Calculated properties

| compound | space group | case | functional | remark | result | measured |
|---|---|---|---|---|---|---|
| Zr2InN MAX phase | - | - | r²SCAN | - | E_f -1.2 eV atom⁻¹ | - |
| P5 Pd4 S3 | P21 | - | r²SCAN | - | K_0 88 GPa | - |
| RhIrP | P42/mmc | (112) surface | r²SCAN | - | surface energy σ 2.0 J m-2 | - |
| As1 Ge1 Zr1 | P4/nmm | (0 0 1) face | r²SCAN | - | surface energy σ 0.8 J m-2 | - |
| B15 Cu15 In1 Li1 S32 | P-4 | - | B3LYP | - | average volume per atom 15 A^3/atom | - |
| α-SnS | Pnma | - | r²SCAN | - | shear modulus G 19 GPa; E 45 GPa | shear modulus = 23.11 GPa (polycrystal, 97% dense, ultrasonic speeds), Young's modulus = 39.6 GPa (ultrasonic pulse echo) |
| NdAlO3 perovskite | R-3c | - | r²SCAN | 4f levels left out | calculated band gap E_g 4.8 eV | - |
| Mg15Hf16OsN32 | P-4m2 | temperature: 300, carriers: holes, doping: 19 | AMSET in r2SCAN with spin-orbit coupling | - | AMSET hole drift mobility at room temperature 12 cm² V⁻¹ s⁻¹; p-type Seebeck coefficient S (10¹⁹ cm⁻³, 300 K, AMSET) 427 uV/K; maximum p-type power factor at room temperature from AMSET 11.9 μW/(cm K²) | - |
| Ga20 O48 Sb1 Y11 | F222 | - | r2SCANh | - | calculated min. direct gap 3.88 eV; mass per unit volume 5.88 g/cm^3 | - |
| Ag1 O8 Sc1 W2 | C2/c | - | r²SCAN | - | average volume per atom 12 A^3/atom | - |
| Lu1 Sb4 Sc3 | Pm-3m | - | r²SCAN | - | E_f -1.1 eV atom⁻¹ | - |
| Be1 Cu5 Ge2 Hg2 Te10 | I-42m | (0 0 1) face | RPBE | - | RPBE ΔE_ads(*H) 1.08 eV; CO adsorption energy (RPBE) -0.45 eV; RPBE-calculated ΔE_ads(H) − ΔE_ads(CO) 1.53 eV | - |